Simulation summary

Sc2InAlN4 [R-3m]
functional: r²SCAN+rVV10
calculated lowest direct band-gap energy E_dir: 2.500 eV

cesium strontium magnesium sulfide Cs₂SrMg₂S₄ [#12], (001)-plane biaxial strain: +1.6%, cell clamped out of plane
functional: HSE06
calculated lowest direct band-gap energy E_dir: 3.662 eV
total energy per atom referenced to zero strain: 3.192 meV/atom
average in-plane stress (tensile positive): 1.028 GPa

Mg₃BN₃ [#123], biaxial ε_∥ = +3%, (001) plane
functional: MN15-L
calculated lowest direct band-gap energy E_dir: 0.463 eV

ordered In₀.₂Al₀.₈P [#82]
functional: evGW0@r²SCAN
calculated lowest direct band-gap energy E_dir: 3.012 eV

wurtzite GaP [P63mc], +1.5% biaxial strain in the (11-20) plane
functional: B3LYP
calculated lowest direct band-gap energy E_dir: 2.565 eV
experiment: GaP (P63mc): band gap 2.19 eV (nanostructure, film, 10 K, photoluminescence excitation)

SiSSe [#65]
functional: r²SCANh
calculated lowest direct band-gap energy E_dir: 3.060 eV

ordered BeCdZn₀.₅Hg₀.₅S₃ [#8], +0.75% [100]/[010] shear strain
functional: DD-r²SCANH
calculated lowest direct band-gap energy E_dir: 2.803 eV

Sr₃AsIBr₂ [#123]
functional: LDA
calculated lowest direct band-gap energy E_dir: 1.177 eV

ordered Ga₀.₅Al₀.₅BP₂ [#38], keeping the GaAlB₂As₄ lattice
functional: HSE06
calculated lowest direct band-gap energy E_dir: 1.815 eV

B₃N₂As [#119]
functional: r2SCAN
calculated lowest direct band-gap energy E_dir: 1.408 eV

ScAs3Te6 [R3m]
functional: r²SCAN+D3(BJ)
calculated lowest direct band-gap energy E_dir: 0.671 eV

In₃Al₂NP₄ [#160]
functional: HISS+SOC
calculated lowest direct band-gap energy E_dir: 0.625 eV

In2Al2AsSb3 [P3m1]
functional: LC-ωPBE
calculated lowest direct band-gap energy E_dir: 4.753 eV

SiO2 [C2]
functional: evGW0@r²SCAN
calculated lowest direct band-gap energy E_dir: 9.174 eV
experiment: SiO2 (P42/mnm): optical gap 8.75 eV (single crystal, 290 K, optical absorption threshold)

α-WSnO₄, biaxial ε_∥ = +1.5%, (100) plane
functional: TASK
remark: doubtful: the cell may not be fully relaxed
calculated lowest direct band-gap energy E_dir: 2.280 eV
experiment: unstrained WSnO4 (β, P213): optical gap 2.91 eV (powder, microcubes)

chalcopyrite MgSiP2 [I-42d]
functional: LDA
calculated lowest direct band-gap energy E_dir: 1.211 eV
experiment: band gap 2.03 eV (chalcopyrite)

BaPdSe₂O₆ [#15]
functional: SCAN0
calculated lowest direct band-gap energy E_dir: 4.780 eV

aluminum phosphide AlP [#136], uniaxial strain ε = -3% along [001]
functional: HSEsol
calculated lowest direct band-gap energy E_dir: 3.027 eV
experiment: unstrained AlP (F-43m): smallest direct gap 3.62 eV

ordered Mg₀.₅Cd₀.₂₅Zn₀.₂₅O [#160], ε = +3% along [0001], all other strain components zero
functional: LDA (VWN)
calculated lowest direct band-gap energy E_dir: 1.266 eV

Sc₂SnSi₃O₁₁ [#1], keeping the Al₂SnSi₃O₁₁ lattice
functional: HSE06+D3(BJ)
calculated lowest direct band-gap energy E_dir: 5.578 eV

ordered In₀.₆₂₅Al₀.₃₇₅P₀.₅Sb₀.₅ [#160]
functional: HISS+SOC
calculated lowest direct band-gap energy E_dir: 0.158 eV

Ge₆Se₂Te₃S [#5], keeping the Sn₆Se₂Te₃S lattice
functional: sX-LDA
calculated lowest direct band-gap energy E_dir: 0.768 eV

K-Mg-Bi compound KMgBi [#129], at 4 GPa
functional: RS-DDH
calculated lowest direct band-gap energy E_dir: 1.569 eV
experiment: KMgBi (P4/nmm) at ambient pressure: band gap 0.02 eV (single crystal, 5.2 K, scanning tunnelling spectroscopy)

zinc hafnium nitride ZnHfN₂ [#166]
functional: HSE06
calculated lowest direct band-gap energy E_dir: 3.844 eV
directional harmonic mean hole mass ⟨1/m_h*⟩⁻¹: 0.562 m₀